Simulation summary

At the r2SCAN+D3(BJ) level, S substituting for Te in TaPt2Se5Te (Cm) (1 in 6) shows an a-axis length of 13.40 Å, a b-axis lattice constant of 3.634 Å, a unit-cell parameter c of 8.567 Å, a ⟨d_NN⟩ (dopant site, 3-fold coordination) of 2.474 Å and a relative variation of the volume per atom of -0.678 %. According to r2SCAN+D3(BJ), Cl substituting for O (site 1 of 3) in V3O7 (Pmmn) (1 in 28) has an a-axis length of 5.357 Å, a b-axis lattice constant of 10.60 Å, a unit-cell parameter c of 4.402 Å, a mean dopant–nearest-neighbour distance of 2.234 Å and a relative variation of the volume per atom of 3.058 %. According to DFT-r2SCAN, a N dopant on an O site (next to 2 Ca and 2 Hf) in orthorhombic calcium hafnate (No. 62) (1 in every 24 substituted) has an a-axis length of 5.732 Å, a b-axis lattice constant of 8.021 Å, a unit-cell parameter c of 5.554 Å, a ⟨d_NN⟩ (dopant site, 4-fold coordination) of 2.299 Å and a relative variation of the volume per atom of 0.594 %. At the DFT-r2SCAN level, Hg substituting for Cd (site 5 of 6) in Cd2SSe (Pmm2) (1 in 16) shows an a-axis length of 4.251 Å, a b-axis lattice constant of 8.505 Å, a unit-cell parameter c of 12.00 Å, a ⟨d_NN⟩ (dopant site, 4-fold coordination) of 2.638 Å and a relative variation of the volume per atom of 0.175 %. At the DFT-r2SCAN level, tetragonal CaPbS2 (No. 123) shows an a-axis length of 4.145 Å, a unit-cell parameter c of 5.852 Å, a density of 5.142 g cm⁻³, a nearest-neighbor distance averaged over all atoms of 2.926 Å and a mean separation ⟨d⟩ between sulfur and its 6 closest neighbors of 2.929 Å. According to DFT-r2SCAN, a vanadium dopant on a Pd site (next to 5 Pd and 5 Ti) in tetragonal Ti3Pd5 (No. 123) (1 in every 20 substituted) has an a-axis length of 3.267 Å, a unit-cell parameter c of 11.54 Å, a ⟨d_NN⟩ (dopant site, 10-fold coordination) of 2.759 Å and a relative variation of the volume per atom of 0.293 %. At the DFT-PBEsol level, T′-La2CuO4 (I4/mmm) shows an a-axis length of 3.959 Å and a unit-cell parameter c of 12.51 Å. When La2CuO4 (I4/mmm) is measured, a = 3.81, c = 13.18 Å (tetragonal). According to DFT-HSE06, a Ba dopant on a Mg site in geikielite (magnesium titanate) (1 in every 14 substituted) has an a-axis length of 5.092 Å, a unit-cell parameter c of 13.98 Å, a ⟨d_NN⟩ (dopant site, 6-fold coordination) of 2.505 Å and a relative variation of the volume per atom of 2.806 %. At the DFT-r2SCAN level, In3Al2N4As (R3m) shows an a-axis length of 3.519 Å, a unit-cell parameter c of 43.77 Å, a density of 5.617 g cm⁻³, a nearest-neighbor distance averaged over all atoms of 2.048 Å and a shortest interatomic distance of 1.850 Å. According to DFT-HSE06, Ge substituting for O (next to 2 Sn) in La2Sn2O7 (Fd-3m) (1 in 28) has an a-axis length of 10.84 Å, a ⟨d_NN⟩ (dopant site, 2-fold coordination) of 2.423 Å and a relative variation of the volume per atom of 3.989 %. According to r2SCAN+rVV10, a P dopant on a Te site (site 3 of 4) in trigonal GeBi4Te7 (No. 164) (1 in every 21 substituted) has an a-axis length of 4.332 Å, a unit-cell parameter c of 24.04 Å, a ⟨d_NN⟩ (dopant site, 3-fold coordination) of 2.722 Å and a relative variation of the volume per atom of -2.241 %. According to r2SCAN+D3(BJ), mitrofanovite Pt3Te4 (No. 166) has an a-axis length of 3.994 Å and a unit-cell parameter c of 35.78 Å. When it is measured, a = 3.99, c = 35.4 Å (trigonal layered mitrofanovite, single crystal, hexagonal setting, synchrotron X-ray diffraction). According to DFT-r2SCAN, a Mg dopant on a Na site in trigonal sodium hexafluorostannate (No. 162) (1 in every 6 substituted) has an a-axis length of 5.389 Å, a unit-cell parameter c of 4.706 Å, a ⟨d_NN⟩ (dopant site, 6-fold coordination) of 2.046 Å and a relative variation of the volume per atom of -2.213 %. At the DFT-r2SCAN level, a P dopant on an As site in hexagonal Sc10Sb3As3 (No. 189) (1 in every 6 substituted) shows an a-axis length of 8.184 Å, a unit-cell parameter c of 5.808 Å, a ⟨d_NN⟩ (dopant site, 11-fold coordination) of 2.998 Å and a relative variation of the volume per atom of -0.532 %. At the DFT-r2SCAN level, monoclinic Sr4In8O15N (No. 6) shows an a-axis length of 6.691 Å, a b-axis lattice constant of 6.721 Å and a unit-cell parameter c of 9.504 Å. At the DFT-r2SCAN level, cubic Nb6WRh (No. 200) shows an a-axis length of 5.181 Å. According to DFT-HSE06, monoclinic ZrGe2N4 (No. 9) has an a-axis length of 6.427 Å, a b-axis lattice constant of 9.951 Å and a unit-cell parameter c of 5.874 Å. According to DFT-r2SCAN, orthorhombic Hf2O (No. 58) (remark: doubtful: two programs disagree under PBEsol) has an a-axis length of 5.073 Å and a b-axis lattice constant of 5.707 Å. According to DFT-PBEsol, CeNiB4 (I4/mmm) has an a-axis length of 7.544 Å and a unit-cell parameter c of 8.530 Å. As measured, CeNiB4 (I4/mmm) has a = 7.626, c = 8.6 Å (298 K). At the DFT-r2SCAN level, a Cd dopant on a Mg site (next to 1 Ca and 11 Mg) in tetragonal CaMg8 (No. 139) (1 in every 24 substituted) shows an a-axis length of 9.652 Å, a unit-cell parameter c of 4.685 Å, a ⟨d_NN⟩ (dopant site, 12-fold coordination) of 3.201 Å and a relative variation of the volume per atom of -0.708 %. At the r2SCAN+D3(BJ) level, tetradymite-type Sb2SeTe2 (R-3m) shows an a-axis length of 4.197 Å and a unit-cell parameter c of 30.37 Å. Experiment gives it a = 4.178, c = 29.896 Å (rhombohedral tetradymite, 300 K, hexagonal setting, powder XRD). At the DFT-r2SCAN level, Y substituting for Ba in Ba2LaRuO6 (P-1) (1 in 6) (remark: not the ground state) shows an a-axis length of 5.904 Å, a b-axis lattice constant of 6.011 Å, a unit-cell parameter c of 6.025 Å, a ⟨d_NN⟩ (dopant site, 12-fold coordination) of 2.882 Å and a relative variation of the volume per atom of -2.488 %. At the DFT-r2SCAN level, a Zr dopant on a Sr site in perovskite strontium germanate (1 in every 8 substituted) shows an a-axis length of 3.848 Å and a relative variation of the volume per atom of 3.583 %. At the DFT-r2SCAN level, a Ga dopant on a Cu site in cubic Au3Cu (No. 221) (1 in every 8 substituted) shows an a-axis length of 4.021 Å, a ⟨d_NN⟩ (dopant site, 12-fold coordination) of 2.865 Å and a relative variation of the volume per atom of 0.683 %.